formula	space group	case	method	remark	result	experiment
CaCdMgSi₂	I4̄m2	-	GGA-PBEsol	-	density of states N(E) averaged over approximately E_F ± 0.2 eV 0.416 states/eV per atom; arithmetic mean of the Voigt and Reuss shear moduli 14.35 GPa; VRH-averaged elastic modulus E 39.91 GPa; C11 99.39 GPa; C12 28.75 GPa; C13 46.91 GPa	-
CoAsS (cobalt sulfarsenide)	P2₁3	-	GGA-PBEsol	-	lowest zone-center optical phonon frequency (negative if imaginary) 159.8 cm⁻¹; isotropic average of the lattice thermal conductivity tensor at 300 K 31.64 W m⁻¹ K⁻¹; direction-averaged lattice contribution to the thermal conductivity at 300 K with every element isotopically pure 31.76 W m⁻¹ K⁻¹	-
ZrNbAs	I4/mmm	+1.6% biaxial strain in the (001) plane	HSE	-	density of states N(E) averaged over approximately E_F ± 0.2 eV 0.436 states/eV per atom; energy relative to the unstrained structure 9.786 meV atom⁻¹; average in-plane stress (tensile positive) 4.968 GPa	-
BaIrSiO6	P312	-2% uniaxial strain along [11-20]	HSE03	-	magnetic moment per atom 0.33 μB/atom	-
In₂CdF₄	I4/mmm	+3.6% biaxial strain in the (001) plane	rVV10	without LO-TO splitting	highest Γ-point phonon frequency 338 cm⁻¹	-
ZnLa₂N₂	I4/mmm	-	GGA-PBEsol	-	lowest zone-center optical phonon frequency (negative if imaginary) 117.0 cm⁻¹; phonon-limited basal-plane resistivity at 300 K 43.11 μΩ·cm; e-ph resistivity at 300 K (I ∥ c) 23.61 μΩ·cm; electron-phonon mass enhancement parameter λ 0.569; mean free path of electrons at 300 K 4.974 nm	-
ZnInNO	Pmc2₁	-	GGA-PBEsol	-	cell volume per atom 13.7 Å³/atom	-
Li₂RaSiSe₄	I4̄2m	-	r²SCAN	-	crystal density 4.605 g/cm^3; average nearest-neighbour interatomic distance 2.517 angstrom; a-axis lattice constant 7.003 angstrom; length of lattice vector c 8.585 angstrom; mean bond length between the Si site and its 4 nearest neighbours 2.281 angstrom	-
Li₃MgZn₆Al₂	R3m	-	MACE-MPA-0 (machine-learned potential)	-	formation energy -0.16 eV atom⁻¹	-
ZrTiN	Cmmm	-	rSCAN	-	density of states N(E) averaged over approximately E_F ± 0.4 eV 0.514 states/eV per atom	-
Ba₂TiMnO₆	Fm3̄m	-	PET-OMat-S (machine-learned potential)	not the ground state	lowest zone-center optical phonon frequency (negative if imaginary) -122.1 cm⁻¹	-
Ag₂GeS₂Te	Cmc2₁	+1.5% shear strain between [010] and [001]	PET-MAD-S 1.6 (machine-learned potential)	without LO-TO splitting	highest Γ-point phonon frequency 377 cm⁻¹	-
Na4CaSb2	R-3m	-	r²SCAN	-	formation energy -0.70 eV atom⁻¹	-
CaMnF₆	R3̄	-	r²SCAN	doubtful: two programs disagree under PBEsol	cell volume per atom 13.8 Å³/atom	-
Sr₄PbSe₅	I4/m	-	GGA-PBEsol	-	cell volume per atom 29.5 Å³/atom	-
AuS₂I	C222₁	-	BEEF-vdW	without LO-TO splitting	highest Γ-point phonon frequency 602 cm⁻¹	-
Rb₂TlI₃	Immm	-	HSE	-	distance from thallium to the furthest atom in its first coordination sphere 3.663 angstrom	-
YCd₂NbO₆	R3	-	r²SCAN	without LO-TO splitting	highest Γ-point phonon frequency 751 cm⁻¹	-
MgLaPt₂Zn₂	P3̄m1	-	rev-vdW-DF2	-	density of states N(E) averaged over approximately E_F ± 0.2 eV 0.378 states/eV per atom	-
HHgCl3	P-1	at 3 GPa	SCAN+rVV10	-	cell volume per atom 20.7 Å³/atom	-
CuAl₂AsS₂	I4̄m2	-	r²SCAN	-	cell volume per atom 19.8 Å³/atom	-
Ta5Cr	C2/m	+2% uniaxial strain along [001], other dimensions held	PET-OMat-S (machine-learned potential)	-	lowest zone-center optical phonon frequency (negative if imaginary) 85.50 cm⁻¹	-
BaZnIn	C2/m	-	HSE	-	density of states N(E) averaged over approximately E_F ± 0.4 eV 0.557 states/eV per atom	-
NaMgSb	P4/nmm	-	r²SCAN	-	cell volume per atom 27.4 Å³/atom	volume 27.57 Å³/atom (diffraction)